Calculated properties

WC-type MoC was studied in r2SCAN meta-GGA, where its shear modulus equals 254 GPa and its Young's modulus equals 618 GPa.

monoclinic CuMn2CrO6 (C2/m, monoclinic) was studied in r2SCAN+U, where its bulk modulus equals 91 GPa.

monoclinic ordered Mg1.25Cd0.75HfO4 (C2, monoclinic) was studied in r2SCAN+rVV10, where its bulk modulus equals 147 GPa.

orthorhombic KAgMo3O10 (Pnma, orthorhombic) was studied in r2SCAN+U, where its shear modulus equals 25 GPa and its Young's modulus equals 62 GPa.

Within r2SCAN meta-GGA, orthorhombic CsCuAl2S4 (Ima2, orthorhombic) is found to have an average volume per atom of 28 Å^3/atom.

Within r2SCAN meta-GGA, hydrogen in an interstitial position (H_i) in tetragonal Tc9Al8Ge10 (I4mm, tetragonal) is found to have a binding energy of a single interstitial H atom of -1.09 eV, a volume change on inserting one H atom of 3.4 Å3 and a change in total magnetic moment of the cell on adding one H atom of 0.00 Bohr magnetons.

orthorhombic ordered Mg0.5Zn0.5Se (Pna21, orthorhombic) was studied in the study of doping limits (r2SCAN+rVV10, against HSE06's band edges), where its p-type dopability limit above the valence band edge equals -0.05 eV and its E_CBM − E_pin for n-type doping equals 0.09 eV.

Within r2SCAN meta-GGA, tetragonal BaAc9Ge2S8 (P4/nmm, tetragonal) is found to have a bulk modulus of 66 GPa.

Within r2SCAN+rVV10, KLa2Te3 (P-3m1) is found to have a formation energy of -1.8 eV per atom.

tetragonal NaLi5O3 (P4/nmm, tetragonal) was studied in evGW0 from r2SCAN, where its smallest direct gap from eigenvalue self-consistent GW0 equals 7.96 eV.

monoclinic BaSr4Si2Se4 (P21/m, monoclinic) was studied in r2SCAN meta-GGA, where its shear modulus equals 23 GPa and its Young's modulus equals 58 GPa.

monoclinic Zr2SnO5 (P21, monoclinic) was studied in r2SCAN meta-GGA, where its magnetic moment equals 0.0 μB per atom.

Within r2SCAN meta-GGA, cubic Lu3Al3V2O12 (Ia-3d, cubic) is found to have a D_calc of 6.79 g/cm3, a formation energy with respect to competing phases of 12 meV per atom and an E_coh of 6.73 eV per atom.

tetragonal Sc3Co3Al2Te (P4/nmm, tetragonal) was studied in DFT (PBEsol), where its D_calc equals 5.46 g/cm3, its formation energy with respect to competing phases equals 48 meV per atom and its total density of states (TDOS) at EF equals 0.56 per eV per atom.

orthorhombic NaAlP2 (P212121, orthorhombic) was studied in HSE06 hybrid DFT, where its formation energy equals -0.5 eV per atom.

Within DD-r2SCANH, T2-MgAl2C2 is found to have a theoretical energy gap of 2.8 eV.

Within r2SCAN meta-GGA, the (0001) surface plane of rhombohedral Ru2Pt (R-3m, rhombohedral) is found to have a r2SCAN molecular adsorption energy of H2O of -0.26 eV.

Within r2SCAN meta-GGA, the (0 1 0) surface plane of orthorhombic Ba2MoO5 (Pna21, orthorhombic) is found to have a surface energy σ of 0.5 J/m2.

Within r2SCAN meta-GGA, tetragonal LaPt2Si (I41/amd, tetragonal) is found to have a magnetic moment of 0.0 μB per atom.

cubic Ni3CoO6 (Ia-3, cubic) was studied in r2SCAN meta-GGA, where its magnetic moment equals 0.3 μB per atom.

Within r2SCAN meta-GGA, the (1 5 0) surface plane of orthorhombic Sr2MnCu2N (Cmmm, orthorhombic) is found to have an E_vac − EF of 2.8 eV.

Within r2SCAN meta-GGA, Ni12Pd4B (Cmcm) is found to have an average volume per atom of 11 Å^3/atom.

rhombohedral Ga16Al15Si2As31 (R3m, rhombohedral) was studied in r2SCANh, where its average volume per atom equals 23 Å^3/atom.

monoclinic CsGaTe2 (C2/c, monoclinic) was studied in r2SCAN+rVV10, where its average volume per atom equals 40 Å^3/atom.

Hf4Ta4GeSi8As3SeS3 (Cm) was studied in r2SCAN meta-GGA, where its formation energy equals -0.8 eV per atom.

cubic AgIrO3 (Fd-3m, cubic) was studied in r2SCAN meta-GGA, where its formation energy equals -0.6 eV per atom.

orthorhombic Y2ScNbO7 (Imma, orthorhombic) was studied in r2SCAN meta-GGA, where its D_calc equals 5.13 g/cm3 and its E_coh equals 7.11 eV per atom.

monoclinic CsSc10Hf4Te24 (C2/m, monoclinic) was studied in r2SCAN+rVV10, where its D_calc equals 5.52 g/cm3, its formation energy with respect to competing phases equals 38 meV per atom, its E_coh equals 4.59 eV per atom and its total density of states (TDOS) at EF equals 0.14 per eV per atom.

Within r2SCAN meta-GGA, rhombohedral LuBiMg2O6 (R3, rhombohedral) is found to have a D_calc of 7.31 g/cm3, a formation energy with respect to competing phases of 9 meV per atom and an E_coh of 5.20 eV per atom.

Within r2SCAN+rVV10, rock-salt YbS (Fm-3m, cubic) is found to have an average volume per atom of 21 Å^3/atom. Experimentally, it has a volume of 22.87 Å³/atom (diffraction).

Within r2SCAN meta-GGA, the (1 0 0) surface plane of cubic UZr3C4 (I4132, cubic) (remark: on (100), N next to U and Zr, H to C) is found to have a r2SCAN final-state (FS) energy of NH3 split into neighbouring adsorbates of -0.97 eV.

Within r2SCAN meta-GGA, Zn3V2O8 (P4332) is found to have a shear modulus of 47 GPa and a Young's modulus of 126 GPa.